Simulation summary

Compound	Space group	System	Functional	Volume [Å³ per atom]	observed
rhombohedral Be₄HgSSe₄	R3m	-	PET-OMAD-S (machine-learned potential)	18	-
monoclinic AgPd₄	C2/m	-	HSE06 hybrid DFT	15	-
GeSi5	Imm2	-	r2SCAN meta-GGA	21	-
rhombohedral In₃As₂	R3̄m	-	r²SCAN+D3(BJ)	24	-
BaPtTe	I41md	-	DFT (PBEsol)	28	-
cubic NiNb₃	Pm3̄n	-	DFT (PBEsol)	16	-
beta1-AlCu₃	-	-	DFT (PBEsol)	12	-
Zr3S2Se4	R3	at 0.5 GPa	SevenNet-l3i5+D3(BJ) (machine-learned potential)	24	-
orthorhombic SiSe₂	-	-	r²SCAN+D3(BJ)	28	volume 28.28 Å³/atom (diffraction)
monoclinic Sc₄S₃O₅	Cm	-	SevenNet-0 (machine-learned potential)	17	-
MgGeO₃ ilmenite	-	-	DFT-LDA	9	volume 9.67 Å³/atom (diffraction)
monoclinic Mo₃Nb₂Al	P2/m	-	r2SCAN meta-GGA	16	-